orthorhombic MgMn3SeTe3 [Amm2], keeping the MgZn3SeTe3 lattice by HSE06 → highest spin moment of any atom 4.530 Bohr magnetons
monoclinic In3GaAl2Sb5P [Cm] by PBEsol → cell volume per atom 30.1 Å3/atom
orthorhombic Sr2TaNO3 [Immm], P = 8 GPa by r2SCAN → hole effective mass mh* harmonically averaged over directions 0.352 m0
GaAlP2 [Pmm2] by PET-OMAD-S (machine-learned potential) → cell volume per atom 20.3 Å3/atom
trigonal barium silicide, under biaxial strain of -1.5% in the (11-20) plane by LDA → density of states N(E) averaged over approximately EF ± 0.2 eV 0.346 states/eV per atom, average vF 5.839 10⁵ m/s
trigonal nickel(II) perrhenate (NiRe2O8) [P-3], ↑↑↓ by HSE06 → highest spin moment of any atom 1.746 Bohr magnetons, energy relative to the FM-initialized state 0.005 meV per Ni atom
tetragonal molybdenum oxide tetrachloride (MoOCl4) [I4] by r²SCAN+rVV10 → Voigt–Reuss–Hill shear modulus 10.76 GPa, VRH-averaged elastic modulus E 26.26 GPa, elastic stiffness constant C11 20.95 GPa, elastic stiffness constant C12 10.46 GPa, elastic stiffness constant C13 9.36 GPa
monoclinic ScZr2NbC4 [P2/m] by r2SCAN → unit-cell parameter a 5.651 angstrom, length of lattice vector b 3.275 angstrom, unit-cell parameter c 5.675 angstrom, theoretical density 6.168 g/cm3, mean nearest-neighbour (NN) spacing 2.288 angstrom
orthorhombic Al2In2SbTe3 [Imm2] by PET-OMat-S (machine-learned potential) → enthalpy of formation -0.18 eV atom⁻¹
monoclinic YLuGe2O7 [C2] by r2SCAN → unit-cell parameter a 6.948 angstrom, length of lattice vector b 9.071 angstrom, unit-cell parameter c 4.948 angstrom, theoretical density 5.676 g/cm3, mean nearest-neighbour (NN) spacing 1.837 angstrom, cell angle beta (conventional cell) 102.1 degrees
monoclinic H4FeO2Br2 [C2/m] by PBEsol → cell volume per atom 13.4 Å3/atom
hexagonal AuNiSn [P-62m], under biaxial strain of -0.8% in the (11-20) plane by r2SCAN → strain perpendicular to the (11-20) plane 1.498 %
tetragonal Ca2Zn5Al2 [P4/mmm], keeping the Ca2Ag5Al2 lattice by LDA (remark: doubtful) → density of states N(E) averaged over approximately EF ± 0.2 eV 0.391 states/eV per atom
orthorhombic In2Ga3P5 [Imm2] by MACE-MPA-0 (machine-learned potential) → ΘD (elastic) 341.3 K
tetragonal LaAu2Li2 [I4/mmm], under biaxial strain of +1.6% in the (001) plane by PBEsol+D3(BJ) → density of states N(E) averaged over approximately EF ± 0.2 eV 0.452 states/eV per atom, energy difference ΔE with respect to the unstrained lattice 2.802 meV per atom, avg. in-plane stress (+ = tension) 1.528 GPa
tetragonal Co2MnGa [P4/mmm], initially P4/mmm, polymorph 1 by LDA → net magnetic moment μ 1.04 μB/atom; vs experimental value: Co2MnGa (L21 full Heusler (Cu2MnAl type), Fm-3m): saturation moment per atom 1.012 μB (magnetometry)